Q: What does BEEF-vdW give for pyrochlore lanthanum zirconium oxide?
A: The enthalpy of formation is -3.54 eV atom⁻¹.
As measured, it has a formation enthalpy of -4102 kJ/mol (powder, 298 K, high-temperature oxide melt drop solution calorimetry).

Task: estimate the r2SCAN result for Li3CoN2 (space group Ibam).
Answer: enthalpy of formation -0.40 eV atom⁻¹

Task: estimate the r2SCAN result for Mg2AsN3 (space group Cmc21).
Answer: enthalpy of formation -0.66 eV atom⁻¹

Task: estimate the r2SCAN+rVV10 result for Pr2Os3 (space group Immm).
Answer: enthalpy of formation -0.06 eV atom⁻¹